Computed values

Experiment gives MgPt3 (P4/mmm) a volume of 14.00 Å³/atom (diffraction). At the DFT (r2SCAN) level, MgPt3 (space group Pm-3m) shows an atomic volume of 15.2 Å³ per atom.
At the DFT (r2SCAN) level, Ba4Mg3Sn20 (space group R3m) shows a magnetic moment of 0.00 μB/atom.
According to DFT (r2SCAN), Y2SiI (space group P63/mmc) has an atomic volume of 28.4 Å³ per atom.
At the r²SCAN+rVV10 level, lithium tellurite (space group C2/c) (remark: or more) shows a heaviest principal electron mass of 50 m0.